First-principles data

Crystal & Symmetry & Case & Functional & Remark & Result & experimental value \\
\hline
AsSO$_{3}$F & P2$_{1}$/m, no. 11 & - & HSE06 & - & calculated min. direct gap 5.722 eV; hole effective mass (harmonic mean over directions) 1.734 m0 & - \\
CdAl$_{4}$Sb$_{4}$S & R3m, no. 160 & - & r2SCAN & - & calculated min. direct gap 1.020 eV & - \\
Ga2Al2P3As & Pmm2 & - & HISS & - & calculated min. direct gap 2.558 eV & - \\
trigonal AgC$_{2}$N$_{3}$ & - & +3% uniaxial strain along [1-100], other dimensions held & HSE06 & - & calculated min. direct gap 4.740 eV & - \\
monoclinic ZrO$_{2}$ & - & -3.6% uniaxial strain along [010], other dimensions held & PBEsol & - & calculated min. direct gap 4.068 eV & unstrained ZrO2 (monoclinic, P21/c): smallest direct gap 5.3 eV (electron energy loss spectroscopy) \\
Cu$_{2}$CdPbS$_{2}$Se$_{2}$ & C2, no. 5 & on the lattice of Cu2CdGeS2Se2 & HISS+SOC & doubtful & calculated min. direct gap 0.764 eV & - \\
BeAl$_{2}$Te$_{3}$Se & P1, no. 1 & +1.5% uniaxial strain along [100] & HISS & - & calculated min. direct gap 2.713 eV & - \\
SrAg$_{6}$F$_{8}$ & R$\bar{3}$, no. 148 & - & mTASK & - & calculated min. direct gap 2.148 eV & - \\
Cd$_{4}$Mg$_{3}$Se$_{2}$Te$_{5}$ & R3m, no. 160 & - & PBEsol & - & calculated min. direct gap 0.612 eV & - \\
SrZnO2 & P3121 & on the lattice of BaZnO2 & r2SCAN+D3(BJ) & - & calculated min. direct gap 2.439 eV & SrZnO2 (Pnma): band gap 3.95 eV (nanostructure, optical absorption edge) \\
cubic ZnSe & - & -1.5% uniaxial strain along [111] & DSH & - & calculated min. direct gap 2.796 eV & unstrained ZnSe (F-43m): band gap 2.82 eV \\
CsSrIrH$_{6}$ & F$\bar{4}$3m, no. 216 & on the lattice of CsBaIrH6 & PBEsol & - & calculated min. direct gap 2.909 eV & - \\
Ba$_{2}$SiO$_{4}$ & I4/mmm, no. 139 & - & r2SCAN+D3(BJ) & - & calculated min. direct gap 3.647 eV & - \\
SrNiTeO$_{6}$ & P312, no. 149 & +2.4% biaxial strain in the (0001) plane & DD-RSH-CAM+SOC & - & calculated min. direct gap 4.546 eV & - \\
In$_{2}$GaAlP$_{4}$ & Pm, no. 6 & -3% uniaxial strain along [010], other dimensions held & HSE06 & - & calculated min. direct gap 1.806 eV; E$_{strain}$ 9.467 meV per atom; longitudinal stress in uniaxial tension (+) or compression (−) -4.491 GPa & - \\
PbSnSe2 & R3m & - & revPBE0 & - & calculated min. direct gap 2.062 eV & - \\